DFT results

Task: estimate the PET-OMAD-S (machine-learned potential) result for GaAlSb2 [P-4m2].
Answer: average volume per atom 29 Å3/atom

Task: estimate the PET-OMat-S (machine-learned potential) result for PdSe [#194].
Answer: average volume per atom 19 Å3/atom
Experimentally, PdSe (P42/mbc) has a volume of 19.50 Å³/atom (153 K, diffraction).

Q: What does DFT-PBEsol give for α′-Ag3In (at 7.5 gigapascals)?
A: The average volume per atom is 17 Å3/atom.
When Ag3In (Pm-3m) at ambient pressure is measured, the volume is 17.79 Å³/atom (diffraction).

Task: estimate the DFT (r2SCAN) result for Y2C [R-3m] (-1% biaxial strain in the (0001) plane).
Answer: average volume per atom 23 Å3/atom
As measured, unstrained Y2C (R-3m) has a volume of 22.71 Å³/atom (diffraction).

Q: What does DFT-PBEsol give for B2 ScRu [#221]?
A: The average volume per atom is 16 Å3/atom.
Experiment gives it a volume of 16.43 Å³/atom (diffraction).

Q: What does DFT-PBEsol give for cubic Laves phase LaAl2?
A: The average volume per atom is 22 Å3/atom.

Task: estimate the DFT-PBE result for hcp Hf [P63/mmc].
Answer: average volume per atom 23 Å3/atom
As measured, it has a volume of 22.35 Å³/atom (diffraction).

Q: What does GFN1-xTB (tight binding) give for ordered Ge0.25Si0.75 [#156]?
A: The average volume per atom is 23 Å3/atom.

Task: estimate the MACE-MPA-0 (machine-learned potential) result for PdRh [#123].
Answer: average volume per atom 15 Å3/atom

Task: estimate the PET-OMAD-S (machine-learned potential) result for hexagonal MoP (at 6 gigapascals).
Answer: average volume per atom 14 Å3/atom
In experiments on MoP (P-6m2) at ambient pressure, the volume is 14.35 Å³/atom (diffraction).

Q: What does DFT (LDA) give for A15 V3Ir [Pm-3n]?
A: The average volume per atom is 13 Å3/atom.
In experiments on it, the volume is 13.70 Å³/atom (diffraction).

Q: What does PET-OMAD-S (machine-learned potential) give for ordered Sc0.5In0.5N [#115] ((001) in-plane biaxial strain of -1%)?
A: The average volume per atom is 15 Å3/atom.

Task: estimate the PET-MAD-S 1.6 (machine-learned potential) result for WMo2 [#164].
Answer: average volume per atom 16 Å3/atom

Q: What does DFT-PBEsol give for Rh [Fm-3m]?
A: The average volume per atom is 14 Å3/atom.
In the lab, it shows a volume of 13.75 Å³/atom (diffraction).

Task: estimate the DFT-PBE result for ordered Sc0.5Ga0.5N [#156] ((0001) in-plane biaxial strain of +2%).
Answer: average volume per atom 14 Å3/atom

Q: What does DFT-PBEsol give for TaSi3C4 [#156]?
A: The average volume per atom is 11 Å3/atom.

Q: What does r2SCAN+SOC give for L12 Pt3Sn [Pm-3m] (+2% biaxial strain in the (001) plane)?
A: The average volume per atom is 17 Å3/atom.
As measured, unstrained Pt3Sn (Pm-3m) has a volume of 16.00 Å³/atom (diffraction).

Task: estimate the DFT-PBE result for RuIr [#166].
Answer: average volume per atom 14 Å3/atom

Task: estimate the rigid-ion Morse (force field) result for t-ZrO2 ((001) in-plane biaxial strain of +3%) (remark: doubtful).
Answer: average volume per atom 12 Å3/atom
In the lab, unstrained ZrO2 (P42/nmc) shows a volume of 11.13 Å³/atom (diffraction).

Q: What does vdW-DF-cx give for cubic perovskite KMgH3?
A: The average volume per atom is 13 Å3/atom.
In experiments on it, the volume is 13.04 Å³/atom (diffraction).

Task: estimate the MACE-MPA-0 (machine-learned potential) result for TaSi [Pm-3m].
Answer: average volume per atom 16 Å3/atom

Task: estimate the PET-OMat-S (machine-learned potential) result for SiC [#156] ((0001) in-plane biaxial strain of +0.75%).
Answer: average volume per atom 11 Å3/atom
As measured, unstrained SiC (R3m) has a volume of 10.35 Å³/atom (diffraction).

Q: What does DFT (r2SCAN) give for hexagonal close-packed Lu?
A: The average volume per atom is 29 Å3/atom.
Measurements on it find a volume of 29.69 Å³/atom (diffraction).

Q: What does PET-OMAD-S (machine-learned potential) give for PtCu [#141]?
A: The average volume per atom is 13 Å3/atom.